trigonal InGa4AlAs6 (P3m1) by r²SCAN -> V/N 23.7 Å³ per atom
trigonal Pb3Se2Te (P-3m1), -1.5% biaxial strain in the (0001) plane by MACE-MPA-0 (machine-learned potential) -> V/N 31.4 Å³ per atom
hexagonal ThGa2 (P6/mmm), +1.5% biaxial strain in the (0001) plane by DFT-LDA -> V/N 21.4 Å³ per atom [observed: unstrained ThGa2 (P6/mmm): volume 22.17 Å³/atom (diffraction)]
orthorhombic Zr2TiVC4 (Pmmm), +1% uniaxial strain along [100] by SevenNet-l3i5 (machine-learned potential) -> V/N 11.6 Å³ per atom
monoclinic Hg7SeSTe5 (Cm), -0.75% biaxial strain in the (001) plane by PET-OMAD-S (machine-learned potential) -> V/N 32.0 Å³ per atom
B2 MgLu (Pm-3m) by GGA-PBEsol -> V/N 25.0 Å³ per atom [observed: volume 25.33 Å³/atom (diffraction)]
rhombohedral NaCd4As3 (R-3m) by GGA-PBEsol -> V/N 23.9 Å³ per atom [observed: volume 24.12 Å³/atom (200 K, diffraction)]
monoclinic AuAg2Cu2In7 (P2), -2% biaxial strain in the (001) plane by MACE-MPA-0 (machine-learned potential) -> V/N 20.8 Å³ per atom
monoclinic ordered Hf0.25Ti0.75O2 (Cm), at 5 GPa by GGA-PBE -> V/N 12.5 Å³ per atom
rhombohedral In6AlSb7 (R3) by PET-OMat-S (machine-learned potential) -> V/N 35.5 Å³ per atom
trigonal ordered InP0.5Sb0.5 (P3m1) by PET-OMAD-S (machine-learned potential) -> V/N 29.8 Å³ per atom
ScGaN2 (R-3m) by PET-MAD-S 1.6 (machine-learned potential) -> V/N 10.3 Å³ per atom
orthorhombic Al2SiO5 (Pnnm) by rigid-ion Morse (force field) -> V/N 10.5 Å³ per atom [observed: volume 10.69 Å³/atom (diffraction)]
rhombohedral TaC (R3m) by PET-MAD-S 1.6 (machine-learned potential) -> V/N 14.0 Å³ per atom [observed: TaC (Fm-3m): volume 11.04 Å³/atom (diffraction)]
cubic BaZrO3 (Pm-3m) by GGA-PBE -> V/N 15.1 Å³ per atom [observed: volume 14.73 Å³/atom (diffraction)]
trigonal Pb2ZnTe3 (P-3m1) by GGA-PBE -> V/N 31.4 Å³ per atom
Sc3In2N5 (I4/mmm), -3% biaxial strain in the (001) plane by GGA-PBEsol -> V/N 11.3 Å³ per atom
Mn3NiN (P-4m2), +1.2% biaxial strain in the (001) plane by SevenNet-l3i5 (machine-learned potential) (remark: doubtful) -> V/N 11.4 Å³ per atom [observed: unstrained Mn3NiN (Pm-3m): volume 11.74 Å³/atom (diffraction)]
orthorhombic Na3LiZn2S4 (Imm2), +2.4% uniaxial strain along [100] by GGA-PBE -> V/N 21.1 Å³ per atom
PbSiGe2 (P3m1) by MACE-MPA-0 (machine-learned potential) -> V/N 26.6 Å³ per atom
monoclinic ZnSiO3 (Cm), +2% uniaxial strain along [001] by MACE-MPA-0 (machine-learned potential) -> V/N 10.5 Å³ per atom [observed: unstrained ZnSiO3 (C2/c): volume 11.05 Å³/atom (diffraction)]
monoclinic ordered AlP0.625As0.375 (Pm) by GFN1-xTB (tight binding) -> V/N 21.4 Å³ per atom
CsCl-type ScCu by MACE-MPA-0 (machine-learned potential) -> V/N 17.3 Å³ per atom [observed: volume 17.26 Å³/atom (diffraction)]
rhombohedral Mg2AsCl (R3m) by PET-OMAD-S+D3(BJ) (machine-learned potential) (remark: doubtful: it relaxed to a cell whose proportions differ from the given one's by over 8%) -> V/N 24.2 Å³ per atom